* tetragonal ScLaAs2O8 [No. 119]: DFT-LDA (remark: doubtful) hole eff. mass (directional harmonic avg.) 1.692 m₀
* HfGeN2O [Cc], (010) surface, 12.5 Å film: DFT (PBE) CBM depth below vacuum 2.82 eV
* laffittite (HgAgAsS3), neutral Ag vacancy, 36-atom supercell, elemental reference states: PET-OMat-S+D3(BJ) (machine-learned potential) formation energy 0.62 eV
* monoclinic InS [No. 12], freestanding sheet, number of layers: 1: PBE+D3(BJ) electron band mass 0.39 m₀
* GaAl5As6 [Pmm2], neutral Al vacancy (site 1 of 3), 24-atom cell: DFT (PBEsol) calculated maximum bandgap in the neighbourhood of the Fermi energy 0.850 eV, calculated energy gap between occupied and unoccupied states 0.000 eV
* trigonal GaIn3Te2Se2 [No. 156], substitutional Sb on the Te site (site 1 of 2), on 1 of 8 sublattice sites: PBE+D3(BJ) cell length a 4.117 Å, cell parameter along the c axis 16.92 Å, average nearest-neighbor distance at the 3-coordinate dopant site 2.801 Å, ΔV/V (per-atom volumes) -0.875 %
* chalcopyrite CuAlSe2 [I-42d], (110) surface, 6.0 Å film: RPBE ionisation energy 5.35 eV
* tetragonal CdZnHg2Te4 [No. 121]: Stillinger-Weber (force field) mean atomic volume 32.4 Å³ per atom
* tetragonal Ga3P2As (100) surface [No. 119], t_film = 3.9 Å: DFT (PBEsol) ionisation energy 5.31 eV
* rhombohedral MoS2, freestanding sheet, 2 monolayers: DFT-LDA (remark: doubtful) ionisation energy 5.41 eV; vs observed: MoS2 (2H monolayer, P63/mmc): ionisation energy 6.02 eV (monolayer, UPS)
* B2 AlCo [No. 221], neutral Al vacancy, cell size N_atoms = 32: DFT (PBEsol) electronic density of states near the Fermi level (within about 0.4 eV) 0.427 states/eV per atom
* rhombohedral LaCsNF (11-20) surface [No. 160], t_film = 5.8 Å: PBE0@PBE CBM depth below vacuum 0.80 eV
* cubic AgKGeF6 [No. 216]: DFT (PBE) cell length a 8.577 Å
* cubic CdO (110) surface [No. 225], t_film = 6.7 Å: DFT (PBEsol) work function Φ 5.03 eV
* rock-salt TiN (110) surface [No. 225], t_film = 9.0 Å: DFT (PBEsol) electronic density of states near the Fermi level (within about 0.2 eV) 0.390 states/eV per atom
* hexagonal MoTaS4 [No. 187], substitutional Re on the Mo site, on 1 of 4 sublattice sites: PET-OMat-S (machine-learned potential) (remark: doubtful: it includes the strain energy of another functional's geometry) substitutional energy 1.44 eV